Calculated properties

At the r2SCAN meta-GGA level, Ba2LaReO6 in P-1 shows a shear elastic modulus of 28 GPa and an elastic modulus (E) of 78 GPa.
At the r2SCAN meta-GGA level, the (001) surface of Ta9Zn2 in P-1 shows a surface formation energy of 1.1 J/m².
At the r²SCAN+rVV10 level, Li$_3$Pd$_4$Sc$_3$Te$_{14}$ in P3m1, #156 shows a magnetization M of 0.0 Bohr magnetons per atom.
According to r2SCAN meta-GGA, Ni$_5$Si$_3$ in Pbam, #55 has a magnetization M of 0.0 Bohr magnetons per atom.
At the r2SCAN meta-GGA level, CuBe$_3$Zn$_2$ in R$\bar{3}$m, #166 shows a theoretical density of 5.88 g/cm³, a ΔE vs. competing phases of 23 meV per atom, an E$_{coh}$ per atom of 3.10 eV atom⁻¹ and a density of states at the Fermi energy of 0.17 per eV per atom.
According to r2SCAN meta-GGA, Tl$_4$WO$_5$ in I4, #79 has a volume per atom of 18 A^3/atom.
According to r2SCAN meta-GGA, a GeSiB$_5$(20$\bar{1}$) slab in P2$_1$/c, #14 has a surface formation energy of 2.4 J/m².
According to r2SCAN meta-GGA, LiAlSi2N4 in Pc has a shear elastic modulus of 132 GPa and an elastic modulus (E) of 322 GPa.
At the HSE06 hybrid DFT level, NaSnP in R$\bar{3}$m, #166 shows a calculated E$_{gap}$ of 0.3 eV. When NaSnP (P63mc) is measured, the optical gap is 0.95 eV (from a Tauc plot for an indirect gap, at an unstated temperature, by diffuse reflectance).
At the r2SCAN meta-GGA level, NiCu$_4$Ge in P4/nmm, #129 (remark: the magnetic order is undecided) shows a magnetization M of 0.0 Bohr magnetons per atom.
At the r²SCAN+rVV10 level, ferric arsenate (FeAsO$_4$) in P3$_1$21, #152 shows a theoretical density of 3.82 g/cm³, a ΔE vs. competing phases of 57 meV per atom and an E$_{coh}$ per atom of 4.69 eV atom⁻¹. As measured, FeAsO4 (monoclinic, P21/c) has a density of 4.32 g/cm³ (single crystal, specific gravity).
At the r²SCAN+U level, CeNdAl$_2$O$_6$ in R32, #155 (remark: 4f moments left out; the magnetic order is undecided) shows a magnetization M of 0.1 Bohr magnetons per atom.